* LiZrTiTaC<sub>2</sub>S<sub>2</sub> (R3m): DFT (PBEsol) volume 13.2 Å^3/atom
* Ba4As2Se (Pbam): DFT (r2SCAN) E<sub>f</sub> -1.54 eV per atom
* CaLa<sub>3</sub>Ga<sub>4</sub> (Pmmn): r²SCAN+rVV10 density 5.63 g/cm^3, energy relative to competing phases 26 meV per atom, crystal binding energy relative to isolated atoms 4.03 eV per atom, total DOS at the Fermi energy 0.66 per eV per atom
* VRe2N2 (P63/mmc), (10-12) surface: DFT (r2SCAN) WF 4.74 eV
* stannite Cu<sub>2</sub>HgSnSe<sub>4</sub>(001) (I-42m): DFT (r2SCAN) specific surface energy 0.28 J/m^2
* AgTaF<sub>8</sub> (Cmcm): DD-RSH-CAM with spin-orbit coupling calculated E<sub>g</sub> 6.11 eV
* Pb<sub>2</sub>YSbO<sub>6</sub> (C2): DFT (r2SCAN) volume 14.6 Å^3/atom [measured: Pb2YSbO6 (C2/c): volume 14.33 Å³/atom (300 K, diffraction)]
* Rb<sub>2</sub>GdScO<sub>4</sub> (P2/c): PBEsol ΔSCF, scaled to measurement estimated position of the lowest-energy 4f–5d absorption of trivalent cerium 2.16 eV
* Mg8Mo16O31N (Cm): r²SCAN+U E<sub>f</sub> -2.17 eV per atom
* Cu3SnS4 (I-42m), (102) surface: DFT (r2SCAN) r2SCAN E<sub>ads</sub>(H<sub>2</sub>O, molecular) -0.97 eV
* La<sub>3</sub>CuO<sub>3</sub>Se<sub>2</sub> (P4/nmm): DFT (r2SCAN) net magnetic moment μ 0.00 μB per atom
* La<sub>7</sub>BiO<sub>12</sub> (R-3): r²SCAN+rVV10 calculated E<sub>g</sub> 3.26 eV